Calculated properties

With PBEsol, we obtain for InAl2N3 (I-4m2) (-4.5% biaxial strain in the (001) plane) a lowest zone-centre optic mode frequency (negative when imaginary) of 140.5 1/cm, a directionally averaged lattice thermal conductivity κ_L at room temperature of 102.9 W m⁻¹ K⁻¹, a lattice thermal conductivity perpendicular to the c axis at room temperature of 130.8 W m⁻¹ K⁻¹ and an average lattice thermal conductivity of the isotopically pure crystal at room temperature of 103.5 W m⁻¹ K⁻¹.
Calculations on PbSnTe2 (R-3m) with PET-OMAD-S (machine-learned potential) yield an incompressibility of 40 GPa.
Calculations on cubic BAs (F-43m) with r2SCAN yield a reciprocal of the direction-averaged inverse hole effective mass of 0.221 mₑ.
With HSE06, we obtain for rock-salt lithium bromide (No. 225) (at 5 GPa) a computed E_g^dir of 7.009 eV. Experimentally, LiBr (Fm-3m) at ambient pressure has a band gap of 7.6 eV.
With PBEsol, we obtain for rock-salt strontium monoxide (No. 225) (at 9 GPa) a Poisson's ratio (Voigt–Reuss–Hill average) of 0.278, a longitudinal sound velocity v_l (polycrystalline) of 6.407 km s⁻¹, a transverse wave speed c_T in a polycrystalline solid of 3.554 km s⁻¹ and an elastic Debye temperature θ_D of 471.5 K. As measured, SrO (Fm-3m) at ambient pressure has a longitudinal speed of sound of 5.674 km/s (300 K, Hill average of single-crystal elastic constants) and a transverse speed of sound of 3.49 km/s (240 K, Hill average of single-crystal elastic constants). As measured, SrO (cubic, Fm-3m) at ambient pressure has a Poisson's ratio of 0.21 (polycrystal, 293 K). As measured, SrO (rock salt, Fm-3m) at ambient pressure has a Debye temperature of 438.1 K (298 K, from elastic constants, Hill average of single-crystal elastic constants, ultrasonic pulse).
Calculations on geikielite (magnesium titanium trioxide) (No. 148) with TPSS (remark: doubtful: it includes the strain energy of another functional's geometry) yield a formation energy of -3.03 eV atom⁻¹. When it is measured, the formation enthalpy is -1570 kJ/mol (298 K, Kubaschewski's thermochemical tables).
With revPBE+D3, we obtain for rutile SnO2 (P42/mnm) (at 4 GPa) an average volume per atom of 12.6 Å3/atom. Experiment gives SnO2 (P42/mnm) at ambient pressure a volume of 11.97 Å³/atom (diffraction).
With MS2, we obtain for TiAu2Al (Fm-3m) a density of states within about 0.2 eV of the Fermi energy of 0.445 states/eV per atom.
With PET-OMAD-S (machine-learned potential), we obtain for hexagonal rhenium diboride (No. 194) a lowest zone-centre optic mode frequency (negative when imaginary) of 146.7 1/cm.
With PBEsol, we obtain for AlBNP (P3m1) (-1.5% uniaxial strain along [1-100], other dimensions held) (remark: without LO-TO splitting) a top zone-centre optical mode of 863 1/cm.
With LDA, we obtain for rhombohedral InVNAs (No. 160) (remark: doubtful) a density of states within about 0.2 eV of the Fermi energy of 0.894 states/eV per atom and a Fermi velocity averaged over the Fermi surface of 3.291 10⁵ m/s.
Calculations on α-elemental boron (No. 166) (at 2.5 GPa) with PBEsol (remark: without LO-TO splitting) yield a top zone-centre optical mode of 1199 1/cm.